Task: estimate the r2SCAN meta-GGA result for tetragonal NdAu2Si2 (I4/mmm) (remark: not the ground state).
Answer: magnetic moment 0.64 μB per atom

Q: What does PBE0 give for a neutral vacancy on the sulfur sublattice (V_S) (next to 3 Mo) in hexagonal ordered W0.5Mo0.5S2 (P-6m2) (under -3% of biaxial strain in the (0001) plane, 24-atom cell)?
A: The theoretical maximum bandgap in the neighbourhood of the Fermi energy is 1.580 eV and the theoretical highest occupied to lowest unoccupied eigenvalue gap is 1.580 eV.
When undoped W0.5Mo0.5S2 (alloy, P63/mmc) is measured, the band gap is 1.4 eV (photoluminescence at ambient conditions).